## inverse trirutile Cr$_{2}$WO$_{6}$ (P4$_{2}$/mnm, tetragonal)
r2SCAN+U results
atomic volume: 10.4 A^3/atom
experimental value: volume = 10.28 Å³/atom (diffraction)

## N10 Sc2 Zr7 (Cmcm, orthorhombic), (001)-oriented surface
r2SCAN results
E$_{surf}$: 1.52 J m-2

## I6 K4 Mg1 (R-3c, rhombohedral)
r2SCAN+rVV10 results
magnetization M: 0.00 μB/atom

## Li1 O4 Re1 (I4$_{1}$cd, tetragonal)
r2SCAN results
atomic volume: 14.7 A^3/atom
experimental value: Li1 O4 Re1 (P-1): volume = 14.47 Å³/atom (diffraction)

## Ag8 Ga7 Mn1 O8 S7 Se1 (P1, triclinic)
r2SCAN results
K$_{0}$: 36 GPa

## In1 Si1 Te3 (P-31m, trigonal)
HSE06+D3 results
ΔE$_{f}$: -0.28 eV atom⁻¹

## Zr3Ta3N (Fd-3m)
r2SCAN results
magnetization M: 0.00 μB/atom

## BiInTeO6 (P-31c)
r2SCAN results
ρ: 7.32 g/cm^3
energy relative to competing phases: 22 meV atom⁻¹
cohesive energy per atom: 4.07 eV atom⁻¹

## Mn1 Ni1 Sn1 (Cmcm, orthorhombic)
r2SCAN results
atomic volume: 15.4 A^3/atom

## Co3 O8 V2 (R-3m, rhombohedral)
r2SCAN+U results
maximum local magnetic moment: 2.60 μB
saturation magnetic polarisation J$_{s}$: 0.73 T
energetic preference for ferromagnetism over the lowest-lying alternative ordering: 1 meV per magnetic atom

## GaAsO4 (I-4)
HSE06 results
remark: or more
smallest HSE06 direct gap between the first and second conduction bands near the band edge: 3 eV

## Mo2 P1 Ti1 (I-42m, tetragonal), (310)-oriented surface
r2SCAN results
E$_{surf}$: 2.20 J m-2